First-principles data

hcp Y(10-11) slab (P6_3/mmc), 8.2 Å thin film by DFT-r2SCAN => E_vac − E_F 3.2 eV [observed: Y (P63/mmc): work function = 3.07 eV (thermionic)]
AuAg3(001) slab (C2/m), 14.7 Å thin film by DFT-PBE => E_vac − E_F 4.7 eV
Hf4CP4(100) slab (I4/mmm), 4.5 Å thin film by DFT-PBE => conduction band minimum below the vacuum level 3.9 eV
InGa3Al2P6 (C2) by DFT-r2SCAN => static dielectric constant κ 11
SnGe4STe4 (R3m) by PET-OMat-S (machine-learned potential) => softest optical mode frequency at q = 0 (negative if unstable) 31.27 cm^-1
BiSeCl(010) slab (Pnma), 8.3 Å thin film by HSE06@PBE => IP 6.5 eV
K2Au3(100) slab (Immm), 9.7 Å thin film by DFT-r2SCAN => surface energy per unit area 0.4 J/m2
CoPt3Ni2 (P4/mmm) by DFT (LDA) => net spin moment 0.7 μB/atom
HfSnMoS6, free-standing 2D crystal by AM05 (remark: doubtful: the gap is so narrow that the bands may be inverted) => m_h* (harmonic average over directions) 0.318 m₀
stishovite (SiO2) (P42/mnm), (110) surface, 5.9 Å film by HSE06@PBE => calculated direct band gap 6.248 eV [observed: bulk SiO2 (P42/mnm): optical gap = 8.75 eV (single crystal, 290 K, optical absorption threshold)]
NiAl2(001) slab (Immm), 4.0 Å thin film by DFT-r2SCAN (remark: doubtful: it includes the strain energy of another functional's geometry) => surface energy per unit area 1.8 J/m2
Ba2CuO2Se (P4/mmm), neutral Ba interstitial, 24-atom cell by DFT-PBE => max. displacement of host atoms 2.794 angstrom
TaNbTiN3 (P3) by DFT-PBEsol => lattice parameter along the a axis 5.143 angstrom, length of lattice vector c 2.845 angstrom
Mo(110) slab, 8.8 Å thin film by MEAM (force field) => surface energy per unit area 2.8 J/m2 [observed: Mo (bcc, Im-3m): mean surface energy = 2.2 J/m²]
Cu2ZnGeTe4 (I-4), neutral Ge on the Zn site (GeZn), 40-atom supercell at +0.8% equibiaxial strain parallel to (001), pure elements as reservoirs by DFT-PBEsol => formation enthalpy 1.6 eV
ordered WS1.25Se0.75 (P3m1), vanadium dopant on a W site (site 4 of 4), 1/12 substitution by PBE+D3(BJ) => substitutional energy -0.2 eV
RbNaTiF6(110) slab (F-43m), 12.0 Å thin film by DFT-PBE => calculated electronic band gap 4.4 eV
GeSiN2O (Cm), neutral missing O atom (VO), -1.5% biaxial strain in the (001) plane of the ordered structure, 35-atom supercell by PBE0+D3(BJ)-ATM => calculated largest gap near E_F 5.700 eV, calculated HOMO-LUMO energy gap ΔE_HL 5.700 eV
In5N2As3 (Cm) by DFT-PBEsol => electronic DOS in a window of about ±0.4 eV centered on the Fermi energy 0.154 states/eV per atom
In2GaP3(11-20) slab (P3m1), 10.1 Å thin film by DFT-PBEsol => surface energy per unit area 0.7 J/m2
ordered Hf0.5Ti0.5N (P4/mmm), O dopant on a N site (ON) (next to 2 Hf and 4 Ti), 1/16 substitution by SevenNet-0 (machine-learned potential) => substitutional energy -1.2 eV
Y3LuAl2O9 (P31m) by PBE0@PBE => calculated electronic band gap 6.4 eV
ordered Hf0.5Zr0.5N(11-20) slab (P-6m2), 9.5 Å thin film by WC (remark: doubtful: it includes the strain energy of another functional's geometry) => surface energy per unit area 2.9 J/m2
ordered ZnSe0.5Te0.5(11-20) slab (P3m1), 8.3 Å thin film by HSE06@PBE => calculated direct band gap 2.791 eV [observed: bulk ZnSe0.5Te0.5 (alloy, F-43m): band gap = 2.3 eV]